r2SCAN predicts that a P_N center in Hf₂N₂O (I4/mmm) (1 of 10 replaced) has a calculated largest gap near E_F of 1.825 eV and a calculated highest occupied to lowest unoccupied eigenvalue gap of 1.825 eV. MS1 gives the (100) face of MoSc₂Si₂ (P4/mbm) (13.3 Å slab) an electronic density of states near the Fermi level (within about 0.2 eV) of 0.677 states/eV per atom. DD-RSH-CAM gives an Arᵢ⁰ center in Sn₅Ni₅Ta₄ (I4̄) (supercell of 28 atoms) a calculated highest occupied to lowest unoccupied eigenvalue gap of 0.177 eV. DSH gives KYIn2I6 (R3) a calculated largest gap near E_F of 4.233 eV and a calculated highest occupied to lowest unoccupied eigenvalue gap of 4.233 eV. PET-OMat-S (machine-learned potential) predicts that the (010) face of CoZrSi (Pnma) (3.8 Å slab) has a surface formation energy of 2.2 J/m2. r2SCAN gives BaAg2InSe4 (I-42m) a lattice parameter a of 7.274 angstrom and a lattice constant c of 8.290 angstrom. PBEsol gives the (010) face of ZrY₅N₆ (C2/m) (10.2 Å slab) a work function φ of 2.5 eV. HSE06 gives the (101) face of RuZr₄ (I4/m) (12.1 Å slab) (remark: doubtful: it includes the strain energy of another functional's geometry) a surface formation energy of 2.0 J/m2. PBEsol predicts that a Cu_Ir center in Pt₂IrMn (P4/mmm) (1 of 8 replaced) has a lattice parameter a of 3.817 angstrom, a lattice constant c of 3.865 angstrom, a mean dopant-site bond length (CN = 12) of 2.704 angstrom and a change in average atomic volume of -0.358 %. HSE06 gives Sn₂Sr₃O₇ (Cmcm) a calculated largest gap near E_F of 4.103 eV and a calculated highest occupied to lowest unoccupied eigenvalue gap of 4.103 eV. HISS+SOC gives the (110) face of WNbTa₄ (P4/mmm) (4.6 Å slab) a calculated E_g of 0.0 eV. rVV10 predicts that AlTe (C2/m) (remark: doubtful: it relaxed to a cell whose proportions differ from the given one's by over 8%) has a cell volume per atom of 32 Å³ per atom. HSE06 predicts that a neutral I-on-Sc antisite (6-fold site) in Sc7NiI12 (R-3) (40-atom cell) has a calculated largest gap near E_F of 0.810 eV, a calculated highest occupied to lowest unoccupied eigenvalue gap of 0.810 eV, a total magnetization of the cell of 2 μB and a maximum local spin moment of 0.154 μB. r2SCAN+rVV10 predicts that Al₂GaIn₅As₈ (Amm2) has a ΔH_f of -0.4 eV per atom. MACE-MPA-0 (machine-learned potential) gives PtTa₅ (Cmmm) a bulk elastic modulus of 224 GPa. PBEsol gives PdS (P6₃/mmc) a cell volume per atom of 16 Å³ per atom. When PdS (P42/m) is measured, the volume is 17.07 Å³/atom (diffraction). LDA gives an Ag_Si center in chalcopyrite CdSiAs₂ (I4̄2d) (1 of 8 replaced) (remark: doubtful: it includes the strain energy of another functional's geometry) a substitution energy of 2.1 eV. PET-MAD-S 1.6 (machine-learned potential) gives the (110) face of BiCa (P4/mmm) (10.5 Å slab) a surface formation energy of 0.5 J/m2. r2SCAN gives Sn₁₀Ca₃Sr₃ (C2) a density of 5.396 g cm⁻³, a mean nearest-neighbour distance of 3.133 angstrom, a lattice parameter a of 8.493 angstrom, a lattice parameter b of 10.55 angstrom, a lattice constant c of 10.79 angstrom and a ∠(a, c) of the conventional cell of 90.34 degrees. optB88-vdW predicts that Sn substituting for As in Sc5As4S (I4/m) (1 in 16) (remark: doubtful: it includes the strain energy of another functional's geometry) has a substitution energy of 2.4 eV. HSEsol+SOC predicts that the (100) face of InAgAu₂ (I4̄m2) (10.2 Å slab) has a calculated E_g of 0.0 eV. r2SCAN gives a neutral Zn-on-Si antisite in CaZn2AlSi (I-4m2) (25-atom cell, from the pure elements) a formation energy E_f of -0.1 eV. PET-OMat-S (machine-learned potential) predicts that Mo substituting for Co in C15 TaCo2 (Fd-3m) (1 in 16) has a substitution energy of 0.7 eV. LDA gives the (112̄0) face of Al₂PSb (R3m) (4.1 Å slab) a valence band maximum below the vacuum level of 5.7 eV. r2SCAN+rVV10 gives Zn₄Te₃S (P4̄3m) a cell volume per atom of 26 Å³ per atom. PBEsol predicts that a C_N center in epsilon-Co₃N (1 of 6 replaced) has a substitution energy of 0.4 eV. PET-OMat-S (machine-learned potential) gives a Ni_Ir center in IrLaCaSr₂ (P4/mmm) (1 of 6 replaced) a substitution energy of 0.9 eV. r2SCAN gives a Ge_P center in Zn₂Si₂PAs₃ (C2) (1 of 4 replaced) a lattice parameter a of 12.25 angstrom, a lattice parameter b of 5.563 angstrom, a lattice constant c of 5.533 angstrom, a mean dopant-site bond length (CN = 4) of 2.400 angstrom and a change in average atomic volume of 0.978 %. mTASK predicts that HfCs₂Br₅I (I4mm) has a hole effective mass (harmonic mean over directions) of 1.166 m_0. vdW-DF-cx predicts that a Ni_Cu center (8-fold site) in Cu₄Ag₅ (I4/mmm) (Ni doping level: 6.25%) has an electronic density of states near the Fermi level (within about 0.4 eV) of 0.328 states/eV per atom. MACE-MPA-0 (machine-learned potential) gives Cd₁₁AlFe₂ (Cm) a G_VRH of 16.46 GPa, a Young's modulus (Voigt–Reuss–Hill average) of 44.66 GPa, a max. Γ phonon freq. (computed cell) of 280.4 cm⁻¹, an excess enthalpy over a mechanical mixture of Cmcm FeAl₆ and Cmcm FeCd₆ of 34.51 meV/atom, a VRH Poisson's ratio of 0.357 and a v_L (polycrystal) of 3.058 km s⁻¹. WC gives Se substituting for Te in Cu3TaTe4 (P-43m) (1 in 16) a calculated largest gap near E_F of 1.033 eV and a calculated highest occupied to lowest unoccupied eigenvalue gap of 1.033 eV.